Crystal  Symmetry  Case  experiment  Functional  Remark  Magnetic moment [μB per atom]
Co-Ni-Pt compound Co₂NiPt  I4/mmm, No. 139  -  -  DFT (PBE)  -  1.14
manganous sulfide  P6₃/mmc, No. 194  -  -  DFT (PBE)  not the ground state  1.11
B-phase vanadium(IV) oxide  -  +1.6% biaxial (001) strain at constant perpendicular cell length  -  DFT (PBE)  -  0.33
Na₅NiSN₂  P4/mmm, No. 123  -  -  DFT-LDA  -  0.11
NaCrTeS4  P2/m  -4.5% uniaxial strain along [010]  -  SCAN  -  0.43
iron platinum  Pm-3m, No. 221  -  FePt (P4/mmm): saturation moment per atom = 1.7 μB (magnetization)  revTPSS  not the ground state  1.71
chromium gallium fluoride CrGaF₅  Immm, No. 71  -  -  RPBE  -  0.57
titanium vanadium oxide TiVO₄  Cmmm, No. 65  +1.5% biaxial (100) strain at constant perpendicular cell length  -  DFT (PBE)  -  0.17
Lu12Cr2Sn3  I4/mmm  -  -  DFT (PBE)  -  0.00
vanadium oxide V₃O₄  Fd-3m, No. 227  -2.4% (001) biaxial strain  -  DFT (PBEsol)  -  0.93
lithium iron cobalt oxide Li₂FeCoO₄  P2/m, No. 10  -  -  hybrid DFT (HSE06)  -  0.62
CrVS4  P-6m2  +4.5% shear strain between [11-20] and [0001]  -  PBE+D3(BJ)  -  0.11
CrFeCN  P3m1, No. 156  -2.4% (0001) biaxial strain  -  DFT (PBE)  -  0.47
Mn₄Te₃Se  R-3m, No. 166  -  -  DFT (PBEsol)  -  0.00
CrMnO4  P21/m  +0.8% uniaxial strain along [001]  unstrained Mn0.5Cr0.5O2 (alloy, orthorhombically distorted rutile, CaCl2 type, Pnnm): saturation moment per atom = 0.107 μB  DFT (PBEsol)  -  0.83
potassium vanadium oxide KV₂O₅  Pmmn, No. 59  -  -  DFT (PBEsol)  doubtful: a reported test of magnetic order or of stability may not show what is said of it  0.12
MnZnTe2  Cm  +1.5% biaxial strain in the (010) plane  -  DFT-LDA  -  0.00
Ni-Ag-Cu-In compound NiAgCuIn  Pmmm, No. 47  in the unit cell of PtAgCuIn  -  AM05  -  0.00
manganese ditelluride  Pa-3, No. 205  in the unit cell of RuTe₂  -  DFT (PBE)  doubtful  0.88
Mn-Au-Al compound Mn₂AuAl  Pmmm, No. 47  +0.75% (001) biaxial strain  -  DFT (PBE)  -  1.58
Rb₃FeSi₂O₇  C2/c, No. 15  -  -  PBE+U  -  0.00
Ba3Ta2VO9  P-3m1  -  -  PBE+U  -  0.20
Co-Cu-In compound CoCuIn₂  P-6m2, No. 187  -  -  SCAN  -  0.34
copper iron tin selenide  I-42m, No. 121  +1.5% biaxial (001) strain at constant perpendicular cell length  -  DFT (r2SCAN)  -  0.00
KLaRu2S6  P4/mmm  -  -  vdW-DF-cx  doubtful  0.23
Mn₂OTe  P3m1, No. 156  -  -  DFT (PBEsol)  -  2.12
calcium lanthanum ruthenium oxide CaLaRu₂O₆  Fm-3m, No. 225  -  -  DFT (PBE)  -  0.28
tantalum vanadium selenide TaVSe₅  Pm, No. 6  -  -  SCAN  -  0.04
Co-Ni-Cu compound CoNiCu₂  Cmmm, No. 65  -  -  LDA (VWN)  -  0.50
vanadium(IV) selenide  -  2D sheet  -  MS2  -  0.36
Sr-Eu-Au compound SrEuAu₂  Pnma, No. 62  -  -  PBE+U  -  0.00
VPtSSe₃  P3m1, No. 156  -  -  PBE+D3(BJ)  -  0.21